orthorhombic PbCN2 (Pnma)
functional: r²SCAN+rVV10
volume: 15.5 Å³/atom
measured: PbCN2 (Pna21): volume 15.75 Å³/atom (diffraction)

orthorhombic Rb2RhH5 (Cmcm)
functional: HSE
computed band gap: 2.39 eV

monoclinic Ag5Pb2O6 (C2)
functional: r²SCAN
computed band gap: 0.00 eV
measured: Ag5Pb2O6 (P-31m): band gap 0 eV (a metal, no gap)

YBC (Cmcm)
functional: rev-vdW-DF2
density: 4.83 g/cm³
energy above competing phases: 48 meV/atom
states at Fermi level: 0.19 per eV per atom

triclinic Tl3ScF6 (P-1)
functional: HSE
computed least direct gap: 4.73 eV

Be3Ti7N9 (R3m)
functional: r²SCAN
volume: 8.8 Å³/atom

rhombohedral SrLaFe2O6 (R-3)
functional: r²SCAN
computed least direct gap: 0.06 eV

Ag2FeO4 (Fddd)
functional: r²SCAN+U
density: 6.02 g/cm³
energy above competing phases: 156 meV/atom
states at Fermi level: 0.21 per eV per atom

tetragonal MgZnTe2 (I-42d)
functional: HSEsol
computed least direct gap: 2.72 eV
density: 4.70 g/cm³
energy above competing phases: 13 meV/atom

rhombohedral Rb3Au3As2 (R-3m)
functional: HSE
computed band gap: 1.69 eV

hexagonal SrIn2P2 (P63/mmc)
functional: r²SCAN
formation energy: -0.79 eV/atom

monoclinic CuCoF6 (C2/c)
functional: r²SCAN+U
lead of parallel spins over the best other order: -149 meV per magnetic atom

Pu2RuSi3 (Fmmm)
functional: r²SCAN
formation energy: -0.62 eV/atom

tetragonal LiCoSeCl (P4/nmm)
functional: r²SCAN+rVV10
magnetic moment: 0.00 μB/atom

monoclinic CsCr5Te8 (C2/m)
functional: r²SCAN
largest atomic moment: 3.23 μB
magnetisation: 0.44 T
size of the spin polarisation at Fermi level: 98 %
lead of parallel spins over the best other order: 11 meV per magnetic atom

trigonal VWC (P3m1)
functional: r²SCAN
formation energy: -0.33 eV/atom

Rb2HgF4 (Amm2)
functional: HSE
computed band gap: 4.05 eV

cubic Ca3PN (Pm-3m)
functional: r²SCAN+rVV10
volume: 20.6 Å³/atom
measured: volume 21.16 Å³/atom (diffraction)

cubic NaIrO3 (Fd-3m)
functional: GGA-PBE
magnetic moment: 0.00 μB/atom

hexagonal WMoTe4 (P-6m2)
functional: r²SCAN+rVV10
formation energy: -0.20 eV/atom

triclinic C8H8S3 (P1)
functional: r²SCAN+D4
magnetic moment: 0.00 μB/atom

tetragonal LaPt2Si2 (P4/nmm), spin-paired calculation
functional: GGA-PBE
density: 10.50 g/cm³
cohesive energy: 6.00 eV/atom
states at Fermi level: 0.55 per eV per atom

monoclinic Li15Lu16AuO32 (Cm)
functional: HSE
density: 7.87 g/cm³
energy above competing phases: 26 meV/atom

BeInAlTe4 (I-4)
functional: HSEsol
magnetic moment: 0.00 μB/atom